{"formula": "ordered Sn0.125Ge0.875", "sg": "Pmm2", "xc": "GFN1-xTB (tight binding)", "V/N [Å³/atom]": 25.2}
{"formula": "ordered Mg0.25Zn0.75O", "sg": "Cc", "xc": "rigid-ion Morse (force field)", "V/N [Å³/atom]": 11.7}
{"formula": "HfZrTaNb2N5", "sg": "Imm2", "case": "+1.2% shear, axes [001] and [100]", "xc": "vdW-DF-C09", "electronic density of states near the Fermi level (within about 0.2 eV) [states/eV per atom]": 0.369}
{"formula": "Mo2Se3Te", "sg": "P3m1", "case": "+1% uniaxial strain along [11-20]", "xc": "PBE+D3(BJ)", "⟨ε⊥⟩ [%]": -0.191}
{"formula": "Cs2InScH6", "sg": "Fm-3m", "xc": "MACE-MPA-0 (machine-learned potential)", "bulk modulus K [GPa]": 26}
{"formula": "KRuSn2O6", "sg": "P4/mmm", "xc": "CHGNet 0.3.0 (machine-learned potential)", "frequency of the lowest Γ-point optical mode (negative values denote imaginary frequencies) [cm⁻¹]": -293.6}
{"formula": "rhombohedral cesium germanium chloride", "sg": "R3m", "case": "under uniaxial strain of +1.5% in the [1-100] direction, other dimensions fixed", "xc": "rSCAN", "energy relative to the unstrained structure [meV/atom]": 0.110, "axial stress under uniaxial loading (tensile positive) [GPa]": 0.293}
{"formula": "BiVO4 (bismuth vanadate)", "sg": "Cmmm", "case": "using the BiNbO4 cell parameters", "xc": "SevenNet-l3i5 (machine-learned potential)", "remark": "without LO-TO splitting", "highest phonon wavenumber at q = 0 (without LO–TO splitting) [cm⁻¹]": 469, "experiment": "unstrained BiVO4 (C2/c): highest zone-centre phonon = 831 cm⁻¹ (295 K, Raman scattering)"}
{"formula": "ordered Ge0.25Si0.75O2", "sg": "R3m", "xc": "PBE", "remark": "doubtful: it includes the strain energy of another functional's geometry", "formation energy per atom [eV/atom]": -2.43}
{"formula": "BaPbFeBiO6", "sg": "F-43m", "case": "ferromagnetic (111) planes stacked antiferromagnetically", "xc": "PBEsol", "remark": "doubtful: the cells may differ in a second way, such as a distortion that only some of them made, so their differences needn't come from the stated change", "relative energy vs. the run started from ferromagnetic order [meV per Fe atom]": -250.4}
{"formula": "CoFeNi2", "sg": "P4mm", "xc": "MACE-MPA-0 (machine-learned potential)", "V/N [Å³/atom]": 11.2}
{"formula": "AgCrS2 (silver chromium disulfide)", "sg": "R-3m", "case": "using the AuCrS2 cell parameters", "xc": "PBEsol", "electron effective mass m* [m₀]": 0.58}
{"formula": "LiIn3", "sg": "Pm-3m", "xc": "LDA", "remark": "doubtful", "electronic density of states near the Fermi level (within about 0.2 eV) [states/eV per atom]": 0.425, "mean carrier speed at the Fermi energy [10⁵ m/s]": 10.89}
{"formula": "CaAgO2", "sg": "Cmme", "case": "+2.4% [001] uniaxial strain", "xc": "PBEsol", "V/N [Å³/atom]": 13.2}
{"formula": "ordered AgCl0.5Br0.5", "sg": "Fd-3m", "xc": "LDA", "remark": "doubtful: it includes the strain energy of another functional's geometry", "formation energy per atom [eV/atom]": -0.42}
{"formula": "Na3As (sodium arsenide)", "sg": "Fm-3m", "case": "-1% [110] uniaxial strain", "xc": "PBEsol", "ρ_calc [g/cm3]": 2.711, "nearest-neighbor distance averaged over all atoms [angstrom]": 3.053, "d_min(As–first shell) [angstrom]": 3.052, "longest As–neighbour distance in the first coordination sphere [angstrom]": 3.066, "⟨ε⊥⟩ [%]": 0.323, "experiment": "unstrained Na3As (P63/mmc): density = 2.37 g/cm³ (X-ray density)"}